Calculations on a 2D sheet of WMoS4 [Cm] (1L) with LDA yield an E_vac − E_CBM of 4.38 eV.
With HSE06, we obtain for Ti2V2Mn [Fmmm] a near-Fermi-level density of states (DOS, window half-width ≈ 0.4 eV) of 0.658 states/eV per atom.
Calculations on La2YSbP [Pmc2_1] with vdW-DF-cx yield a near-Fermi-level density of states (DOS, window half-width ≈ 0.4 eV) of 0.834 states/eV per atom.
Calculations on PtTa2S4Se2 [C2/m] with r2SCAN+D3(BJ) yield an atomic volume of 20.2 Å³ per atom.
Measurements on undoped SiC (cubic 3C zincblende, F-43m) find a band gap of 2.4 eV. Calculations on Te substituting for Si in 3C-SiC [F-43m] (1 in 16) with HSE06 yield a calculated width of the largest electronic gap close to EF of 2.004 eV and a calculated gap between the highest occupied and lowest unoccupied levels of 0.000 eV.
With PBEsol+D3, we obtain for a neutral K monovacancy (site 2 of 3) in K3AlO3 [C2/m] (calculated in a cell of 28 atoms) a calculated width of the largest electronic gap close to EF of 3.091 eV and a calculated gap between the highest occupied and lowest unoccupied levels of 0.000 eV.
With BEEF-vdW, we obtain for neutral O in an interstitial position in Ca2Ag3Ga4Al [P-4m2] (pure-element reservoirs, 30-atom supercell) (remark: doubtful: it includes the strain energy of another functional's geometry) a formation enthalpy of -3.02 eV.
With PBEsol, we obtain for La2Sb [P4/nmm] a near-Fermi-level density of states (DOS, window half-width ≈ 0.4 eV) of 1.186 states/eV per atom.